Calculated properties

r2SCAN run on Ru2PtAg [Cm], neutral Ru-on-Pt antisite, 36-atom cell finished: average outward displacement of the defect's nearest neighbors = -0.028 Å, maximum atomic displacement in the host lattice = 0.036 Å
r²SCAN+D3(BJ)-ATM run on MgHg2SSe2 [Cmc21], (010) facet, t_film = 7.3 Å finished: ionization energy = 5.96 eV
PET-MAD-S 1.6 (machine-learned potential) run on SrPt2ZnIn [I-4m2], neutral indium antisite on the strontium site, 25-atom host supercell, chemical potentials taken from the elemental phases finished: E_f = 2.36 eV
r²SCAN+rVV10 run on La4Te3S [R-3m], (11-20) surface, 8.7 Å film finished: workfunction = 2.69 eV
HSE06 run on La3Pt2NiSn3 [P-62m] finished: density of electronic states g(E) within roughly 0.2 eV on either side of the Fermi level = 0.276 states/eV per atom
r2SCAN run on YAgSe2 [P-421m], (001) surface, 8.6 Å film finished: surface energy σ = 0.48 J/m^2
r2SCAN run on Ba2RuFeO6 [Fm-3m] (remark: not the ground state) finished: density of electronic states g(E) within roughly 0.4 eV on either side of the Fermi level = 0.226 states/eV per atom, spin polarisation in the vicinity of the Fermi level = 65.35 %, maximum local spin moment = 4.001 μ_B
HSE12 run on HfAuIn [I4/mmm], (110) surface, 4.8 Å film finished: density of electronic states g(E) within roughly 0.2 eV on either side of the Fermi level = 0.540 states/eV per atom
BEEF-vdW run on Zr3Ni [Cmcm], zinc substituting for nickel, 1-in-6 replacement (remark: doubtful: it includes the strain energy of another functional's geometry) finished: ΔE_sub = 0.88 eV
PBEsol run on RbAcIn2Br6 [R3], Zn substituting for In (site 1 of 2), 1 in 6 finished: total spin magnetic moment of the cell = 1 μ_B, maximum local spin moment = 0.325 μ_B
HSE06 run on Mn2CoSn [F-43m] finished: net magnetization = 2.25 Bohr magnetons per atom [measured: saturation moment per atom 0.745 μB (polycrystal, 5 K, SQUID)]
sX-LDA run on HPbOI [Pnma], (010) facet, t_film = 8.3 Å finished: calculated min. direct gap = 3.383 eV
HSEsol run on Ir5Pt [Cmmm], (100) facet, t_film = 3.8 Å finished: density of electronic states g(E) within roughly 0.2 eV on either side of the Fermi level = 1.314 states/eV per atom
HSE06 run on Ga8N3As4Sb [P3m1], Si substituting for As (site 2 of 4), 8.33% Si finished: density of electronic states g(E) within roughly 0.4 eV on either side of the Fermi level = 0.086 states/eV per atom
HSE06 run on SrAu4ZnIn, (100)-cut slab, thickness ~7 Å, Ag replacing the outermost Au atoms finished: calculated bandgap energy = 0.00 eV
HSE06 run on MgYPd4Sn2 [R-3m], (10-10) facet, t_film = 5.3 Å finished: workfunction = 3.84 eV